DFT results

Task: estimate the PET-OMat-S (machine-learned potential) result for AgCu2Al (Pmm2).
Answer: lowest ω_opt(Γ) (< 0 if imaginary) 110.0 cm-1

Task: estimate the rVV10 result for PoTeCl2 (C2/m).
Answer: formation enthalpy -0.52 eV per atom

Task: estimate the MACE-MPA-0 (machine-learned potential) result for AgMgRhH6 (F-43m).
Answer: formation enthalpy -0.16 eV per atom

Task: estimate the r2SCAN+D3(BJ) result for In2GaAl3Se3S3 (P31m).
Answer: electron effective mass 0.53 m0

Q: What does HISS+SOC give for TiIrAl (P-62m)?
A: The average volume per atom is 14.8 Å^3/atom.

Q: What does TM give for ordered In0.5Ga0.5 (Fd-3m)?
A: The near-Fermi-level density of states (DOS, window half-width ≈ 0.2 eV) is 0.458 states/eV per atom.

Q: What does r2SCAN+rVV10 give for Sc2Pd4ZnGa (P4/mmm) (remark: doubtful: it includes the strain energy of another functional's geometry)?
A: The formation enthalpy is -0.85 eV per atom.

Task: estimate the DFT (LDA) result for CdGa2S4 (P-42m).
Answer: electron effective mass 0.21 m0
When CdGa2S4 (I-4) is measured, the electron mass is 0.21 m_e (single crystal, along c, 10 K, analysis of measured exciton spectra).

Q: What does optB88-vdW give for SnPtS4 (P-3m1)?
A: The directionally averaged hole effective mass (harmonic mean) is 1.143 m0.

Task: estimate the HSEsol result for Ti (P6/mmm) (remark: without LO-TO splitting).
Answer: highest optical phonon frequency at Γ 256 cm-1

Task: estimate the r2SCAN+D4 result for InGaAlP3 (Pmm2).
Answer: theoretical electronic band gap 1.84 eV

Task: estimate the AM05 result for Zr3PtNi2Zn3 (P-62m).
Answer: formation enthalpy -0.57 eV per atom